When layered hexagonal (held flat) GaN with Er on 16.7% of the cation sites (stress-free, one quasi-random Ga40Er8N48 cell) is calculated with PBEsol (remark: not checked against measurements), the lattice constant a is 3.422 Å and the lattice parameter c is 4.715 Å.

When polar orthorhombic ZrO$_{2}$ with Ti substituting for 12.5% of the cations (cell and ions relaxed to zero stress, single Zr$_{28}$Ti$_{4}$O$_{64}$ SQS cell) is calculated with r²SCAN (remark: not checked against measurements), the lattice constant a is 5.295 Å, the lattice constant b is 5.030 Å and the lattice parameter c is 5.073 Å.

We ran r²SCAN+rVV10 on perovskite BiAlO3 (stress-free, space group R3c, pseudocubic axes a ≤ b ≤ c) and found that its a is 3.800 Å, its lattice parameter b is 3.800 Å, its c is 3.800 Å and its volume per f.u. is 54.87 Å^3.

As measured, NaSi6 (Cmcm) has a = 4.081, b = 10.579, c = 12.275 Å (on the paper's own axes). We ran r²SCAN on NaSi$_{6}$ in Cmcm (lattice constants ordered as a < b < c) and found that its a is 4.067 Å, its lattice parameter b is 10.612 Å and its c is 12.356 Å.

When polar orthorhombic (Pca21) HfO2 with Sr on 3.12% of the cation sites and compensating vacancies on 1.56% of the O sites ((111) film at +1% biaxial strain, one quasi-random Hf31SrO63 cell) is calculated with PBEsol (remark: not checked against measurements), the lattice constant a is 5.262 Å, the lattice constant b is 5.044 Å and the lattice parameter c is 5.081 Å.

We ran r²SCAN+rVV10 on TiO$_{2}$ with a rutile-type crystal structure ((101) film strained 50% of the way to the lattice of WO2, space group P1, the ideal rutile cell's axes) (remark: not checked against measurements; its symmetry isn't settled) and found that its a is 4.608 Å, its lattice parameter b is 4.736 Å, its c is 2.935 Å, its volume per f.u. is 32.01 Å^3 and its maximum angular distortion of the unit cell from 90° is 1.6 °.

We ran r²SCAN+rVV10 on zinc blende GaN with O on 12.5% of the anion sites and compensating vacancies on 4.17% of the cation sites (stress-free, Ga46N42O6 cell) (remark: not checked against measurements) and found that its lattice constant a is 4.484 Å.

When zinc blende AlN with Sc on 25% of the cation sites (stress-free, one quasi-random Al36Sc12N48 cell) is calculated with LDA, the lattice constant a is 4.458 Å.

When a (100)-oriented TiO$_{2}$/HfO$_{2}$ superlattice in the rutile structure (1 and 1 cation planes in turn, stress-free, space group Cmm2, the ideal rutile cell's axes) is calculated with LDA (remark: not checked against measurements), the a is 4.668 Å, the lattice parameter b is 4.668 Å, the c is 3.095 Å, the volume per f.u. is 33.71 Å^3 and the maximum angular distortion of the unit cell from 90° is 1.0 °.

When polar orthorhombic (Pca21) Hf0.5Zr0.5O2 with La on 6.25% of the cation sites and compensating vacancies on 1.56% of the O sites ((111) film at -3% biaxial strain, one quasi-random Hf15Zr15La2O63 cell) is calculated with LDA (remark: not checked against measurements), the lattice constant a is 5.155 Å, the lattice constant b is 4.989 Å and the lattice parameter c is 5.044 Å.

Experimentally, Sr (Im-3m) has a = 4.85 Å (γ (bcc), high-temperature phase). We ran RPBE on body-centered cubic Sr and found that its a is 4.868 Å.

We ran PBEsol on Cu$_{2}$YSi$_{2}$ in I4/mmm and found that its a is 3.9312 Å and its c is 9.870 Å.

We ran LDA on wurtzite AlN with substitutional Ti (4.17% of cations) and substitutional C (4.17% of anions) (cell and ions relaxed to zero stress, single Al$_{46}$Ti$_{2}$C$_{2}$N$_{46}$ SQS cell) (remark: not checked against measurements) and found that its lattice constant a is 3.106 Å and its lattice parameter c is 4.941 Å.

We ran r²SCAN+rVV10 on TiO$_{2}$ in the rutile structure with Ca on 1 of the Ti sites and 1 O site left vacant in 16 formula units (lowest arrangement found, stress-free, space group Fmm2, the ideal rutile cell's axes a ≤ b) (remark: not checked against measurements; the rutile cell can't hold a distortion that may lower it) and found that its a is 4.611 Å, its lattice parameter b is 4.611 Å, its c is 3.009 Å, its volume per f.u. is 31.98 Å^3 and its maximum angular distortion of the unit cell from 90° is 1.6 °.

When Si$_{3}$N$_{4}$ in P6$_{3}$/m (structure type: β-Si$_{3}$N$_{4}$) is calculated with RPBE, the a is 7.696 Å and the c is 2.938 Å.

When zinc blende AlN with Zn on 12.5% of the cation sites and Ti on 12.5% of the cation sites (stress-free, one quasi-random Al36Zn6Ti6N48 cell) is calculated with r²SCAN (remark: not checked against measurements), the lattice constant a is 4.424 Å.